DFT results

tetragonal V2O5 (space group P4/n) / r2SCAN+rVV10 (remark: no self-trapped carrier was found) / self-trapping energy of the electron polaron 0.00 eV
tetragonal Ti2IrIn (space group I4/mmm) / DFT (r2SCAN) / formation energy from the elements -0.59 eV/atom
monoclinic BaGe (10-1) (space group P21/c) / DFT (r2SCAN) / specific surface energy 0.55 J m⁻²
rhombohedral Ag6PtF12 (space group R-3) / DFT (r2SCAN) / largest atomic magnetic moment 0.21 Bohr magnetons / Js 0.08 T / unsigned degree of spin polarisation at EF 100 % / FM stabilisation energy against the most favourable competing order 6 meV per magnetic atom
rhombohedral Sr3GdB3N6 (space group R-3m) / DFT (r2SCAN) (remark: the magnetic order is undecided) / net magnetic moment μ 0.54 Bohr magnetons per atom
rhombohedral TiTa4N5 (01-15) (space group R-3m) / DFT (r2SCAN) / electron work function 3.69 eV
hexagonal LiSr4AsTe2Se (space group P63/mmc) / r2SCAN+rVV10 / shear modulus 28 GPa / E-modulus 68 GPa
CeTe2I2 (space group C2/m) / hybrid DFT (HSE06) / computed Eg (direct) 0.71 eV
cubic Ba2HfGeO6 (space group Fm-3m), point defect K_Ba / the study of a defect (r2SCAN, against HSE06's band edges, with one trapped carrier's self-interaction removed) / defect formation energy for a midgap Fermi level, minimized over the allowed atomic chemical potentials -0.70 eV
monoclinic Ca3ScAlSiS8 (20-1) (space group P21/c) / DFT (r2SCAN) / ionization potential 6.05 eV
K8PdI6 (space group Fm-3m) / r2SCAN+rVV10 / crystal density 2.82 g/cm³ / energy relative to competing phases 75 meV per atom / cohesive energy per atom 2.65 eV/atom
orthorhombic Nb2B3 (131) (space group Cmcm) / DFT (r2SCAN) / specific surface energy 2.56 J m⁻²
tetragonal Hf2ZrO6 (space group P42/mnm) / DFT (r2SCAN) / cell volume per atom 12.7 Å^3/atom
hexagonal Sm3BeAlO7 (space group P63) / DFT (r2SCAN) / shear modulus 74 GPa / E-modulus 185 GPa
tetragonal TiWBi (space group P4/nmm) / DFT (r2SCAN) / cell volume per atom 21.2 Å^3/atom
orthorhombic HfMnSi (210) (space group Pnma) / DFT (r2SCAN) / electron work function 4.43 eV
triclinic HAsO3 (space group P-1) / r2SCAN+D4 / crystal density 4.44 g/cm³ / energy relative to competing phases 24 meV per atom
tetragonal CdZn2BeTe4 (space group P-42m) / r2SCAN+rVV10 / crystal density 5.63 g/cm³ / energy relative to competing phases 30 meV per atom / cohesive energy per atom 2.81 eV/atom
triclinic La16In14SnRuO48 (space group P-1), pH: 7 / a Pourbaix diagram (r2SCAN, with tabulated energies of ions and oxides) / Gibbs free energy relative to the stable Pourbaix phases at 1.23 V and pH 7 0.23 eV/atom / fraction of non-O, non-H atoms dissolved or released as gas at pH 7 and 1.23 V 50 % / volume of O-bearing solid corrosion products normalized to the volume of material consumed (pH 7, 1.23 V) 0.9
trigonal LaAlTeO6 (space group P-31c) / DFT (r2SCAN) / shear modulus 66 GPa / E-modulus 173 GPa
rhombohedral NbTe2 (space group R-3c) / r2SCAN+D4 / formation energy from the elements -0.52 eV/atom
monoclinic NaMgAl2SbTe3 (space group Cm) / derived from HSE06, and from the study of doping limits (r2SCAN+rVV10, against HSE06's band edges) / energy difference between the n-type and p-type doping limits 0.79 eV
triclinic Cu3Be4Al5O16 (-121) (space group P-1) / r2SCAN+U / specific surface energy 1.64 J m⁻²
MgIr2O6 (space group P42/mnm) / DFT (r2SCAN) / formation energy from the elements -1.35 eV/atom
monoclinic Rh5Bi8 (100) (space group C2/m) / r2SCAN+rVV10 / specific surface energy 0.67 J m⁻²
Zr3N4 (space group P21/m) / DFT-PBEsol / formation energy from the elements -1.63 eV/atom
CsLa2SbS2 (space group P-3m1) / r2SCAN+rVV10 / crystal density 4.95 g/cm³ / energy relative to competing phases 23 meV per atom / cohesive energy per atom 4.98 eV/atom
orthorhombic BeSnAsP (space group I212121) / r2SCAN+rVV10 / bulk modulus B 75 GPa
rhombohedral Cr2O3 (space group R-3c) / hybrid DFT (HSE06) / computed Eg (direct) 4.59 eV / crystal density 5.25 g/cm³ / energy relative to competing phases -176 meV per atom; vs experiment: density 5.21 g/cm³ (corundum); Cr2O3 (corundum, R-3c): smallest direct gap 3.2 eV (film, 300 K, UV-Vis-IR absorption)
Li6MgTe4 (space group Fd-3m) / hybrid DFT (HSE06) / computed Eg (direct) 3.29 eV
trigonal Al4Si13C15PN3 (space group P3) / DFT (r2SCAN) / cell volume per atom 10.4 Å^3/atom
cubic Sc4Pd3Si (space group Im-3m) / DFT (r2SCAN) / cell volume per atom 17.9 Å^3/atom